First-principles data

1. hexagonal NiCo3 (P63/mmc): SCAN+rVV10 magnetic moment per atom 1.5 Bohr magnetons per atom
2. tetragonal HfCs2Br5I (I4mm): TASK computed band-gap energy 3.7 eV
3. MnTe (F-43m), +1.5% biaxial strain in the (111) plane: DFT (LDA) electronic density of states near the Fermi level (within about 0.2 eV) 0.850 states/eV per atom, mean Fermi velocity ⟨v_F⟩ 2.717 10⁵ m/s, spin polarisation in the vicinity of the Fermi level -43.49 %, largest on-site spin moment 3.981 μB, magnetocrystalline anisotropy energy (MAE, easy axis positive) -0.068 meV per atom, magnetocrystalline anisotropy energy density (positive for an easy axis) -0.384 MJ/m³ [expt.: unstrained MnTe (NiAs type, P63/mmc): ordered moment = 5 μB (for Mn)]
4. orthorhombic BiSn4Ga2As (Aem2), under biaxial strain of +2.4% in the (001) plane: DFT-HSE06 volume per atom 32 Å³/atom
5. tetragonal Ga4C2SSe (I-4): PET-OMat-S+D3(BJ) (machine-learned potential) single-crystal elastic constant C44 89.06 GPa, polycrystalline Poisson's ratio ν (Hill average) 0.239, longitudinal sound velocity v_l (polycrystalline) 5.977 km/s, transverse acoustic velocity v_T in polycrystalline form 3.502 km/s, θ_D^el 455.2 K
6. orthorhombic Pt8Nb3Ta (Immm): DFT-r2SCAN computed band-gap energy 0.0 eV
7. IrCoSi (P4/nmm): mBEEF formation energy from the elements -0.3 eV per atom
8. tetragonal PbGe3 (I-42d), lattice fixed to that of SnGe3: TM electronic density of states near the Fermi level (within about 0.2 eV) 0.051 states/eV per atom
9. trigonal strontium metaniobate (SrNb2O6) (P-31m), (0001) plane strained biaxially by -2.4%, remaining dimensions unchanged: DFT-r2SCAN (remark: doubtful: two programs disagree under PBEsol) E_strained − E_unstrained 21.18 meV per atom
10. tetragonal bismuth oxyselenide (Bi2O2Se) (I4/mmm): DFT-PBEsol crystallographic density D_x 9.632 g cm⁻³, average distance from each atom to its closest neighbor 2.504 Å, lattice constant a 3.874 Å, length of lattice vector c 12.15 Å, mean distance d_avg of the 20 nearest atoms from the Se site 3.521 Å [expt.: a = 3.89 Å (body-centred tetragonal layered, X-ray diffraction)]
11. triclinic C10H20N6NiO8S2 (P-1), at p = 1 GPa: DFT (LDA) volume per atom 8 Å³/atom [expt.: C10H20N6NiO8S2 (P-1) at ambient pressure: volume = 9.36 Å³/atom (293 K, diffraction)]
12. niccolite (nickel monoarsenide), under biaxial strain of +1.5% in the (10-10) plane: WC electronic density of states near the Fermi level (within about 0.2 eV) 0.573 states/eV per atom, mean Fermi velocity ⟨v_F⟩ 5.462 10⁵ m/s, E_strained − E_unstrained 3.395 meV per atom, average in-plane stress (tensile positive) 2.789 GPa
13. Cr2NbTe6 (P-31m): DFT-PBEsol (remark: not the ground state) formation energy from the elements -0.2 eV per atom
14. Hf3Ti3CoSeS (P-6), +0.8% biaxial strain in the (0001) plane: PET-OMAD-S (machine-learned potential) E_strained − E_unstrained 1.164 meV per atom, average in-plane stress (tensile positive) 1.520 GPa
15. C28H30O2S2 (P-1): r²SCAN+D3(BJ) lowest zone-center optical phonon frequency (negative if imaginary) 36.83 cm⁻¹
16. perovskite MgGeO3 (Pnma): RS-DDH computed band-gap energy 5.7 eV [expt.: MgGeO3 (Pbca): optical gap = 5.68 eV (polycrystal, 295 K, diffuse reflectance)]
17. Fe (Fm-3m), +2.4% shear strain between [001] and [110]: DFT-r2SCAN computed band-gap energy 0.0 eV [expt.: unstrained Fe (Im-3m): band gap = 0 eV (a metal, no gap)]
18. C6H16ClIN2Zn (C2/c), at 1 GPa: HSE06+D3(BJ) computed band-gap energy 6.0 eV
19. cubic Cs2PoI6 (Fm-3m), under biaxial strain of +1.5% in the (110) plane: HSE12 computed band-gap energy 2.6 eV
20. orthorhombic Pu2SOF2 (I222): SevenNet-l3i5 (machine-learned potential) volume per atom 17 Å³/atom
21. monoclinic NbTaBi2O8 (P2/c): SevenNet-l3i5+D3(BJ) (machine-learned potential) (remark: without LO-TO splitting) highest Γ-point phonon frequency 870 cm⁻¹
22. tetragonal Sr2SH2 (I4/mmm): SCAN0 computed minimum vertical band gap 4.731 eV, median energy of optical transitions 8.433 eV
23. monoclinic PtTiZr2Se8 (P2/m), at p = 4 GPa: v2-sregTM electronic density of states near the Fermi level (within about 0.4 eV) 0.219 states/eV per atom
24. Pb4Cd2TeSSe4 (C2), +1.6% biaxial strain in the (100) plane, other dimensions held: DFT-HSE06 average distance from each atom to its closest neighbor 2.855 Å, d_min(Se–first shell) 2.755 Å, maximum distance from Se to its first-shell neighbors 3.301 Å
25. tetragonal CuIr4MnGe2 (P4/mmm): PET-OMat-S (machine-learned potential) (remark: not the ground state) G_Hill 28.94 GPa, E_VRH 83.16 GPa, single-crystal elastic constant C11 305.3 GPa, single-crystal elastic constant C12 146.6 GPa, single-crystal elastic constant C13 203.9 GPa, single-crystal elastic constant C33 250.3 GPa
26. trigonal Sr2TeI2 (P-3m1): PET-OMat-S+D3(BJ) (machine-learned potential) G_Hill 9.26 GPa, E_VRH 23.70 GPa, single-crystal elastic constant C11 35.01 GPa, single-crystal elastic constant C12 11.69 GPa, single-crystal elastic constant C13 12.14 GPa, single-crystal elastic constant C33 22.63 GPa
27. orthorhombic VTiB2 (Pmc21), at p = 5 GPa: BEEF-vdW volume per atom 10 Å³/atom
28. orthorhombic Sn3Pd2Cu6Sb (Pmm2): DFT-r2SCAN (remark: doubtful: it includes the strain energy of another functional's geometry) formation energy from the elements 0.0 eV per atom
29. B2 NiAl (Pm-3m): AM05+SOC computed band-gap energy 0.0 eV [expt.: band gap = 0 eV (CsCl structure, metallic, no gap)]
30. BaNa6Sb (R-3m): DFT-PBEsol computed band-gap energy 0.0 eV
31. Ge3SiC4 (P-6m2), +2% uniaxial strain along [11-20]: GFN1-xTB (tight binding) (remark: doubtful: it relaxed to a cell whose proportions differ from the given one's by over 8%) CBM effective mass 0.58 m_0
32. hexagonal MoV2Te6 (P-6m2): r²SCAN+rVV10 magnetic moment per atom 0.2 Bohr magnetons per atom